Simulation summary

| formula | symmetry | case | theory | remark | magnetic moment [μB per atom] | measured |
|---|---|---|---|---|---|---|
| PbFe2ZrO6 | R32 | on the lattice of PbAl2ZrO6 | DFT (PBEsol) | - | 0.59 | - |
| Zn2Gd | Fd-3m | -1% uniaxial strain along [110] | DFT (PBEsol) | - | 0.00 | - |
| Mn2CoSi3 | Cmmm | +1.5% uniaxial strain along [100] | DFT (r2SCAN) | - | 0.00 | - |
| H4MnBi3NS6 | R3 | - | DFT (PBEsol) | - | 0.33 | - |
| B20 manganese silicide | - | +1.5% uniaxial strain along [001] | EV93 | - | 0.50 | unstrained MnSi (cubic B20, P213): saturation moment per atom = 0.2 μB (single crystal, SQUID magnetometry) |
| Sc2MnCuAl4 | Amm2 | - | DFT (r2SCAN) | - | 0.30 | - |
| SrCo3V4O12 | Im-3 | - | hybrid DFT (HSE06) | doubtful: the run may have ended in a false, metastable or unconverged electronic or spin state | 0.35 | - |
| WMo2VSe8 | P3m1 | - | DFT-LDA | doubtful: the smearing may have much effect on the result | 0.05 | - |
| C15 EuRh2 | - | -1.2% biaxial strain in the (001) plane | PBEsol+SOC | - | 2.09 | - |
| CrPt2In | P4/mmm | - | DFT-LDA | - | 0.00 | - |
| IrTl2PO8 | Cmmm | - | SCAN+rVV10 | - | 0.11 | - |
| ZnFe2CrO6 | R3 | - | TM | - | 0.40 | - |
| Sc4RhCo2Hg | R-3m | +1.2% biaxial strain in the (0001) plane | hybrid DFT (HSE06) | - | 0.34 | - |
| CdCoO2 | P4/nmm | - | DFT-LDA | not the ground state | 0.75 | - |
| La2FeRhO6 | R-3 | - | DFT (r2SCAN) | - | 0.50 | - |
| CoPtNi6 | P-6m2 | - | rMS-RPBEl | - | 0.77 | - |